CdI2 (R3m): calculated and measured properties

Lattice constant a
- calculated, PBE+D3(BJ): 4.249 Å
- experiment: 4.24 Å (diffraction)

Lattice constant c
- calculated, PBE+D3(BJ): 122.5 Å
- experiment: 123.03 Å (diffraction)

Volume
- calculated, r²SCAN+rVV10: 35.89 Å³/atom
- calculated, PBE+D3(BJ): 35.46 Å³/atom
- calculated, SevenNet-l3i5+D3(BJ) (machine-learned potential): 35.5 Å³/atom
- calculated, PBE+D3: 36.19 Å³/atom
- experiment: 35.47 Å³/atom (diffraction)